Benchmark for SmBi (Fm-3m)

### Bulk modulus
| source | value | notes |
|---|---|---|
| r²SCAN | 57 GPa | calculated |
| r2SCAN+rVV10 | 59 GPa | calculated |
| lab | 68 GPa | synchrotron powder XRD under pressure at room temperature |

### Volume
| source | value | notes |
|---|---|---|
| r2SCAN+rVV10 | 32.57 Å³/atom | calculated |
| r²SCAN | 33.12 Å³/atom | calculated |
| lab | 32.19 Å³/atom | diffraction |

### Formation energy
| source | value | notes |
|---|---|---|
| r²SCAN | -1.187 eV/atom | calculated |
| r2SCAN+rVV10 | -1.194 eV/atom | calculated |
| lab | -215.9 kJ/mol, or -1.119 eV/atom | formation enthalpy, powder, 300 K, direct isoperibolic reaction calorimetry |